First-principles data

Q: What does DFT-PBEsol give for FeNi5P (space group P4/mmm, No. 123)?
A: The N(E) within ~0.4 eV of EF is 0.656 states/eV per atom, the electron spin polarization in an energy window around EF is -34.33 %, the maximum atom-resolved spin moment is 3.031 μ_B, the spin-orbit-induced magnetic anisotropy energy (positive for an easy axis) is -0.006 meV atom⁻¹, the magnetocrystalline anisotropy energy density (positive for an easy axis) is -0.083 MJ/m³ and the orbital part of the moment on the most strongly magnetic element is 0.056 μ_B.

Q: What does DFT-PBEsol give for a Pb_In center in InNiF6 (space group R-3, No. 148) (1 in 4) (remark: doubtful: the moment doesn't fit the electron count, so bands are partly filled on this k-mesh)?
A: The N(E) within ~0.4 eV of EF is 0.334 states/eV per atom, the electron spin polarization in an energy window around EF is 11.25 %, the net spin magnetic moment per cell is 5.715 μ_B and the maximum atom-resolved spin moment is 1.749 μ_B.

Task: estimate the MS1 result for a W_Mo center in MoFeIr6 (space group P4/mmm, No. 123) (1 in 4) (remark: not the ground state).
Answer: N(E) within ~0.4 eV of EF 0.722 states/eV per atom, electron spin polarization in an energy window around EF 15.51 %, net spin magnetic moment per cell 15.19 μ_B and maximum atom-resolved spin moment 3.232 μ_B

Q: What does DFT (r2SCAN) give for VMo2TaS8 (space group Pmm2, No. 25) (remark: doubtful: the cells may be in different spin or electronic states, so their differences needn't come from the stated change)?
A: The N(E) within ~0.4 eV of EF is 0.470 states/eV per atom.

Q: What does hybrid DFT (HSE06) give for a v_Ta^{0} center (site 2 of 3) in TaMoC2 (space group P-6, No. 174) (36-atom cell)?
A: The N(E) within ~0.4 eV of EF is 0.275 states/eV per atom.

Q: What does BEEF-vdW give for Ba6Ag5Ga (space group C2/m, No. 12)?
A: The N(E) within ~0.4 eV of EF is 0.807 states/eV per atom.

Task: estimate the r²SCAN+SOC result for NaInGe (space group F-43m, No. 216).
Answer: N(E) within ~0.4 eV of EF 0.063 states/eV per atom

Q: What does revTPSS give for a Si_Sn^{0} center (next to 1 Si and 3 Sn) in Sn2GeSi (space group P6_3mc, No. 186) (32-atom cell)?
A: The N(E) within ~0.4 eV of EF is 0.214 states/eV per atom.

Q: What does r²SCAN+SOC give for a Ga_Ge center in Ca2PtGe3 (space group P6/mmm, No. 191) (1 in 12)?
A: The N(E) within ~0.4 eV of EF is 0.292 states/eV per atom.

Q: What does DFT-PBEsol give for Zr2Ir2SiGe (space group Pmn21)?
A: The N(E) within ~0.4 eV of EF is 0.540 states/eV per atom, the modulus of rigidity (Hill average) is 108.7 GPa, the E_VRH is 278.2 GPa, the maximum zone-centre phonon frequency ω_max of the modelled cell is 379.4 cm-1, the alloy formation enthalpy from the Pnma parent compounds ZrIrGe and ZrIrSi is 0.600 meV atom⁻¹ and the Poisson's ratio (Voigt–Reuss–Hill average) is 0.280.

Q: What does hybrid DFT (HSE06) give for a Sb_Si center (4-fold site) in IrNiSi4 (space group R-3m, No. 166) (1 in 16)?
A: The N(E) within ~0.4 eV of EF is 0.191 states/eV per atom.

Q: What does rMS-RPBEl give for Nb5Te4 (space group I4/m, No. 87)?
A: The N(E) within ~0.4 eV of EF is 0.587 states/eV per atom.

Q: What does DFT-PBEsol give for TaRuP (space group Pnma, No. 62)?
A: The N(E) within ~0.4 eV of EF is 0.349 states/eV per atom.

Task: estimate the hybrid DFT (HSE06) result for L12 Fe3Ga.
Answer: N(E) within ~0.4 eV of EF 0.444 states/eV per atom, electron spin polarization in an energy window around EF -43.75 % and maximum atom-resolved spin moment 3.041 μ_B
In the lab, Fe3Ga (Fm-3m) shows an ordered moment of 2.5 μB (for Fe).

Q: What does DFT (r2SCAN) give for a v_Au^{0} center in Hf2ZrIrAu2Al3 (space group Amm2, No. 38) (36-atom cell)?
A: The N(E) within ~0.4 eV of EF is 0.514 states/eV per atom.

Task: estimate the DFT (r2SCAN) result for a Hf_i^{0} center in Hf3C2Sb (space group P6_3/mmc, No. 194) (36-atom cell).
Answer: N(E) within ~0.4 eV of EF 0.332 states/eV per atom

Task: estimate the DFT (r2SCAN) result for an Al_Cu^{0} center in TaCuAl2 (space group P4/mmm, No. 123) (32-atom cell).
Answer: N(E) within ~0.4 eV of EF 0.273 states/eV per atom

Q: What does r²SCAN+SOC give for a Pt_Ag center (next to 10 Ag and 2 Au) in Au2Ag7 (space group P-31m, No. 162) (1 in 21) (remark: doubtful)?
A: The N(E) within ~0.4 eV of EF is 0.247 states/eV per atom.

Q: What does HISS give for a neutral Sn-on-Cu antisite (site 2 of 4) in ScCu8Sn3 (space group P3m1) (36-atom cell)?
A: The N(E) within ~0.4 eV of EF is 0.268 states/eV per atom.

Q: What does GFN1-xTB (tight binding) give for a v_Ge^{0} center (site 3 of 15) in Ge15C (space group P1, No. 1) (32-atom cell)?
A: The N(E) within ~0.4 eV of EF is 0.320 states/eV per atom.

Task: estimate the TASK result for a neutral Al vacancy (next to 6 Al, 6 Ni and 2 Pt) in PtNi3Al4 (space group I4/mmm) (32-atom cell).
Answer: N(E) within ~0.4 eV of EF 0.409 states/eV per atom

Task: estimate the hybrid DFT (HSE06) result for Ba2PtCuZn6 (space group R-3m, No. 166).
Answer: N(E) within ~0.4 eV of EF 0.444 states/eV per atom

Q: What does DFT (r2SCAN) give for Sb substituting for Ge (site 2 of 8) in Co3Ni5Ge8 (space group Pm) (1 in 16)?
A: The N(E) within ~0.4 eV of EF is 0.354 states/eV per atom.

Q: What does DFT (r2SCAN) give for ScMn4Al8 (space group I4/mmm, No. 139)?
A: The N(E) within ~0.4 eV of EF is 0.567 states/eV per atom.

Task: estimate the WC result for a P_B center in La2Pd6B (space group R-3m, No. 166) (1 in 4).
Answer: N(E) within ~0.4 eV of EF 0.335 states/eV per atom

Task: estimate the DFT-PBEsol result for a C_i^{0} center in Au3In4Sn2 (space group I-4m2, No. 119) (45-atom cell).
Answer: N(E) within ~0.4 eV of EF 0.355 states/eV per atom

Task: estimate the DFT (LDA) result for Cd substituting for Au (4-fold site) in BaAu2GaAl (space group Cmme) (1 in 12).
Answer: N(E) within ~0.4 eV of EF 0.552 states/eV per atom

Task: estimate the AM05 result for a Si_Zn^{0} center (4-fold site) in Ba3Zn4Si4 (space group Immm, No. 71) (33-atom cell).
Answer: N(E) within ~0.4 eV of EF 0.370 states/eV per atom

Q: What does hybrid DFT (HSE06) give for a v_Pt^{0} center in Ba6Pt2Au (space group P-31m, No. 162) (27-atom cell)?
A: The N(E) within ~0.4 eV of EF is 0.642 states/eV per atom.

Task: estimate the SOGGA11 result for Ga5AlN3As3 (space group P3m1, No. 156).
Answer: N(E) within ~0.4 eV of EF 0.137 states/eV per atom

Task: estimate the DFT (r2SCAN) result for MgIrO4 (space group P2_1/c, No. 14).
Answer: N(E) within ~0.4 eV of EF 0.639 states/eV per atom

Q: What does HSE06+D3(BJ) give for a v_As^{0} center (site 3 of 4) in Te3As4 (space group C2/m, No. 12) (42-atom cell)?
A: The N(E) within ~0.4 eV of EF is 0.218 states/eV per atom.